Computed values

[HSE06 hybrid DFT] barium aluminum gallium selenide (Ba2AlGa3Se8) (Pm, monoclinic) (remark: doubtful: it includes the strain energy of another functional's geometry): formation energy referenced to the Cccm phases of BaGa2Se4 and BaAl2Se4 = 0.624 meV/atom
[HISS] CoPt4Ni4 intermetallic (I4/mmm, tetragonal), (100) surface plane, thickness t = 7.9 Å: average DOS within approximately ±0.2 eV of the Fermi level = 0.236 states/eV per atom, spin polarization near the Fermi level = -10.14 %, largest local spin magnetic moment μ_spin = 2.517 μ_B
[BEEF-vdW] V2Te3 (R-3) (remark: not the ground state): computed electronic band gap = 0.00 eV
[r2SCAN meta-GGA] zirconium iron arsenide (Zr6FeAs2) (P31m, trigonal), point defect Si_As, 1-in-6 replacement: average DOS within approximately ±0.4 eV of the Fermi level = 0.894 states/eV per atom
[HISS] cubic antiperovskite Ca3GeO: computed largest E_g near the Fermi energy = 0.747 eV, computed energy of the lowest unoccupied state relative to the highest occupied state = 0.747 eV [experiment: Ca3GeO (Imma): optical gap 0.8 eV (from a Tauc plot for a direct gap, at room temperature, by diffuse reflectance, on a pressed powder)]
[r2SCAN meta-GGA] PtAu2 intermetallic (P-3m1, trigonal), (11-20) surface plane, thickness t = 7.1 Å: electron work function = 5.06 eV
[HSE06 hybrid DFT] Au5CuBi4 intermetallic (I4, tetragonal), (110) surface plane, thickness t = 6.1 Å (remark: doubtful: it includes the strain energy of another functional's geometry): surface energy = 0.40 J/m^2
[DFT-LDA] Sb4Te2S (R-3m, rhombohedral), point defect V_S[0], relative to the pure elements, supercell of 28 atoms (remark: doubtful: it includes the strain energy of another functional's geometry): formation enthalpy = 2.06 eV
[BEEF-vdW] Ba4PtPd2 intermetallic (I-42d, tetragonal), point defect Au_Pt, 1-in-4 replacement (remark: doubtful: it includes the strain energy of another functional's geometry): substitution energy = 0.21 eV
[r2SCAN meta-GGA] BaCa2Mg (P4/mmm), In substituting for Mg, 1 in 8: substitution energy = -1.11 eV
[Stillinger-Weber (force field)] CdHgSSe (P3m1, trigonal): shear modulus (VRH average) = 28.42 GPa, polycrystalline Young's modulus (Hill) = 73.17 GPa, stiffness matrix element C11 = 96.48 GPa, stiffness matrix element C12 = 38.14 GPa, stiffness matrix element C13 = 35.96 GPa, stiffness matrix element C33 = 103.4 GPa
[rev-vdW-DF2] SnSSe (P6_3mc, hexagonal), 2D sheet, layer count 3 (remark: doubtful): electron affinity = 6.17 eV
[r2SCAN meta-GGA] BaZn (Pm-3m), (110) surface, 16.9 Å film: surface energy = 0.50 J/m^2
[SCAN] Sr4HfTiO8 (Cmmm) (remark: doubtful: it includes the strain energy of another functional's geometry): formation energy referenced to the I4/mmm phases of Sr2TiO4 and Sr2HfO4 = 3.117 meV/atom
[HSE06 hybrid DFT] CdGa2Se2Te2 (P1, triclinic): computed largest E_g near the Fermi energy = 2.017 eV, computed energy of the lowest unoccupied state relative to the highest occupied state = 2.017 eV
[r²SCAN+rVV10] lead tin selenide (Pb3SnSe4) (I4/mmm, tetragonal), (100) surface plane, thickness t = 12.1 Å: electron affinity = 3.32 eV